{"formula": "monoclinic FeNb₂S₆", "sg": "Cm, no. 8", "case": "ordering with Cm symmetry, 56% of pairs unlike", "xc": "mTASK", "computed energy band gap [eV]": 0.0}
{"formula": "orthorhombic CH₃SiNO", "sg": "Pnma, no. 62", "case": "(001) in-plane biaxial strain of +2%", "xc": "HSE06+D3", "computed energy band gap [eV]": 7.2}
{"formula": "orthorhombic Ga₆AlPSb₆", "sg": "Imm2, no. 44", "case": "(001) in-plane biaxial strain of -3%", "xc": "B3LYP+SOC", "computed energy band gap [eV]": 1.1}
{"formula": "Pb3Cd2S5", "sg": "I4/mmm", "xc": "TASK", "computed energy band gap [eV]": 1.4}
{"formula": "rhombohedral Y₂MnZrS₆", "sg": "R3, no. 146", "case": "parallel magnetic moments", "xc": "DFT-PBEsol", "computed energy band gap [eV]": 0.8}
{"formula": "tetragonal Rh₄CuAl₅", "sg": "P4/mmm, no. 123", "case": "(001) in-plane biaxial strain of -2.4%", "xc": "SOGGA11", "computed energy band gap [eV]": 0.0}
{"formula": "Ba3Au2Zn2P4", "sg": "P-3m1", "case": "-3% biaxial strain in the (0001) plane, other dimensions held", "xc": "optPBE-vdW", "computed energy band gap [eV]": 0.0}
{"formula": "TiCu2Al5", "sg": "I4/mmm", "xc": "vdW-DF-cx", "computed energy band gap [eV]": 0.0}
{"formula": "Mg4SeSTe2", "sg": "C2", "xc": "evGW@r2SCAN", "computed energy band gap [eV]": 4.3}
{"formula": "monoclinic VNi₂Se₆", "sg": "C2/m, no. 12", "xc": "DFT-HSE06", "computed energy band gap [eV]": 0.0}
{"formula": "orthorhombic V₂NbB₄", "sg": "Immm, no. 71", "xc": "DFT-r2SCAN", "computed energy band gap [eV]": 0.0}
{"formula": "orthorhombic La₂Pd₂Ag", "sg": "Cmmm, no. 65", "case": "(001) in-plane biaxial strain of -3%", "xc": "vdW-DF-cx", "computed energy band gap [eV]": 0.0}
{"formula": "triclinic Cs₂H₂SSe", "sg": "P1̄, no. 2", "case": "ordering with P1̄ symmetry, 0% of pairs unlike", "xc": "DFT-HSE06", "remark": "doubtful: the cells may differ in a second way, such as a distortion that only some of them made, so their differences needn't come from the stated change", "computed energy band gap [eV]": 4.0}
{"formula": "HfZr6In", "sg": "Cmmm", "case": "P4/mmm order", "xc": "DFT-HSE06", "computed energy band gap [eV]": 0.0}
{"formula": "CsAgS3", "sg": "C2/c", "case": "-1% biaxial strain in the (001) plane", "xc": "evGW0@r2SCAN", "computed energy band gap [eV]": 3.2}
{"formula": "changchengite (IrBiS)", "case": "under uniaxial strain of -1.2% in the [001] direction", "xc": "TASK", "computed energy band gap [eV]": 1.1}
{"formula": "cubic Y₂Zr₆SO", "sg": "Fm3̄m, no. 225", "xc": "SCAN", "computed energy band gap [eV]": 0.0}
{"formula": "rhombohedral PtCoO₂", "sg": "R3̄m, no. 166", "case": "+2.25% [11̄00]/[0001] shear strain", "xc": "DFT-PBEsol", "computed energy band gap [eV]": 0.0, "experiment": "unstrained PtCoO2 (delafossite 3R, R-3m): band gap 0 eV (metallic, no gap)"}
{"formula": "trigonal ordered Mo₀.₅W₀.₅S₁.₇₅Te₀.₂₅", "sg": "P3m1, no. 156", "case": "under uniaxial strain of +0.8% in the [112̄0] direction", "xc": "rev-vdW-DF2", "computed energy band gap [eV]": 0.4}
{"formula": "monoclinic Cu₂SnTe₃", "sg": "Cc, no. 9", "case": "under uniaxial strain of -3% in the [001] direction", "xc": "DFT-PBEsol", "computed energy band gap [eV]": 0.0}
{"formula": "tetragonal Al₅N₂P₂As", "sg": "I4̄m2, no. 119", "case": "with the lattice vectors of Al₅N₂P₂Sb", "xc": "DFT-r2SCAN", "computed energy band gap [eV]": 0.0}
{"formula": "monoclinic ordered Mg₀.₂₅Zn₀.₇₅WS₄", "sg": "C2, no. 5", "xc": "DFT-HSE06", "computed energy band gap [eV]": 0.8}
{"formula": "tetragonal TiTaNiAl₅", "sg": "P4/mmm, no. 123", "xc": "AM05+SOC", "computed energy band gap [eV]": 0.0}
{"formula": "MoSi2-type Cr₂Al", "case": "4 GPa", "xc": "optB88-vdW", "computed energy band gap [eV]": 0.0}
{"formula": "trigonal ordered Na₀.₅Li₀.₅NbS₂", "sg": "P3̄m1, no. 164", "xc": "DFT-PBEsol", "computed energy band gap [eV]": 0.6}
{"formula": "NiCN2", "sg": "P63/mmc", "xc": "DFT-PBEsol", "remark": "not the ground state; doubtful", "computed energy band gap [eV]": 0.0}
{"formula": "CaGa4O7", "sg": "C2/c", "case": "+0.5% uniaxial strain along [010]", "xc": "DD-r2SCANH", "computed energy band gap [eV]": 5.9}
{"formula": "monoclinic Co₃Ni₃Cu", "sg": "Cm, no. 8", "case": "with the lattice vectors of Co₃Pt₃Cu", "xc": "DFT-HSE06", "computed energy band gap [eV]": 0.0}
{"formula": "C6H6N2OS2", "sg": "P21", "case": "at 0.5 GPa", "xc": "rVV10", "computed energy band gap [eV]": 1.6}
{"formula": "D022 VNi₃", "sg": "I4/mmm, no. 139", "xc": "DFT-HSE06", "computed energy band gap [eV]": 0.0}
{"formula": "monoclinic ordered ZnS₀.₅Se₀.₅", "sg": "Cm, no. 8", "case": "under uniaxial strain of +1% in the [100] direction", "xc": "DFT-PBEsol", "computed energy band gap [eV]": 1.5}
{"formula": "tetragonal Mg₂CuAlTe₄", "sg": "I4̄2m, no. 121", "xc": "vdW-DF", "computed energy band gap [eV]": 1.4}